DFT results

formula, space group, system, functional, remark, result, experiment
L10 CuAu, P4/mmm, -1% biaxial strain in the (001) plane, DFT-r2SCAN, doubtful, mean Fermi velocity ⟨vF⟩ 10.42 10⁵ m/s; strain energy Es 1.290 meV/atom, -
δ-TaN, Fm-3m, -, revPBE, -, mean Fermi velocity ⟨vF⟩ 9.880 10⁵ m/s, -
CuSiSb2, P4/mmm, at 6 GPa, AM05, doubtful, mean Fermi velocity ⟨vF⟩ 10.34 10⁵ m/s, -
GaCuOTe, R3m, at 2 GPa, DFT (LDA), doubtful, mean Fermi velocity ⟨vF⟩ 5.797 10⁵ m/s, -
CuInOTe, Pmm2, on the lattice of ScCuOTe, PBE+U, -, mean Fermi velocity ⟨vF⟩ 2.956 10⁵ m/s, -
L12 FeNi3, -, -, DFT (LDA), doubtful, mean Fermi velocity ⟨vF⟩ 2.686 10⁵ m/s, -
rock-salt NbN, -, -, revPBE, -, mean Fermi velocity ⟨vF⟩ 8.694 10⁵ m/s, -
InSrSi2, P4/mmm, at 0.5 GPa, DFT-PBE, doubtful, mean Fermi velocity ⟨vF⟩ 7.360 10⁵ m/s, -
rock-salt TbN, -, -0.8% uniaxial strain along [111], DFT-PBEsol, -, mean Fermi velocity ⟨vF⟩ 0.682 10⁵ m/s; highest spin moment of any atom 6.021 μB, "unstrained TbN (Fm-3m): ordered moment = 7 μB (powder, for Tb, neutron diffraction)"
CuPTe2, R-3m, -, LDA (VWN), doubtful, mean Fermi velocity ⟨vF⟩ 9.067 10⁵ m/s, -
RhNaO2, R-3m, -, RPBE, -, mean Fermi velocity ⟨vF⟩ 1.505 10⁵ m/s, -
AgIn, R-3m, +2% biaxial strain in the (0001) plane, r²SCAN+rVV10, doubtful, mean Fermi velocity ⟨vF⟩ 12.35 10⁵ m/s, -
PbSn2La, P4/mmm, -, DFT-PBE, doubtful, mean Fermi velocity ⟨vF⟩ 5.418 10⁵ m/s, -
Ni2Pd, P-3m1, -, DFT-PBE, -, mean Fermi velocity ⟨vF⟩ 2.625 10⁵ m/s, -
InCu, R-3m, -, PBE+D3(BJ), doubtful, mean Fermi velocity ⟨vF⟩ 11.07 10⁵ m/s, -
L12 Ni3Si, -, -1% biaxial strain in the (001) plane, DFT-PBEsol, -, mean Fermi velocity ⟨vF⟩ 1.698 10⁵ m/s; strain energy Es 2.359 meV/atom; mean in-plane stress (negative in compression) -3.676 GPa, -
ScCuPCl, R3m, on the lattice of CuScAsCl, PBE+D3(BJ), -, mean Fermi velocity ⟨vF⟩ 2.307 10⁵ m/s; spin polarisation of the electronic states near the Fermi level 51.96 %; highest spin moment of any atom 0.223 μB, -
AuCoNbY, Amm2, at 12 GPa, DFT (LDA), -, mean Fermi velocity ⟨vF⟩ 3.367 10⁵ m/s, -
dyscrasite (Ag3Sb), Pmm2, "+2% biaxial strain in the (100) plane, other dimensions held", DFT-PBE, doubtful, mean Fermi velocity ⟨vF⟩ 8.120 10⁵ m/s; strain energy Es 7.981 meV/atom, -
MnGeN2, P3m1, +1% biaxial strain in the (0001) plane, DFT-PBE, not the ground state, mean Fermi velocity ⟨vF⟩ 2.540 10⁵ m/s; highest spin moment of any atom 2.684 μB; mean in-plane stress (negative in compression) 0.248 GPa, "unstrained MnGeN2 (phase not stated): ordered moment = 4.8 μB (for Mn, 4.2 K)"
Nb2CN, P4/mmm, +1.5% shear strain between [001] and [110], optB88-vdW, -, mean Fermi velocity ⟨vF⟩ 7.457 10⁵ m/s; strain energy Es 1.000 meV/atom; σ_shear 1.950 GPa, -
CeO, Fm-3m, -0.5% biaxial strain in the (111) plane, DFT-PBEsol, -, mean Fermi velocity ⟨vF⟩ 1.968 10⁵ m/s; strain energy Es 0.727 meV/atom; mean in-plane stress (negative in compression) -1.254 GPa, -
SnAl, P3m1, -, DFT (LDA), doubtful, mean Fermi velocity ⟨vF⟩ 10.29 10⁵ m/s, -
Co2P, Fm-3m, on the lattice of Rh2P, DFT-PBE, -, mean Fermi velocity ⟨vF⟩ 3.408 10⁵ m/s; highest spin moment of any atom 0.000 μB, -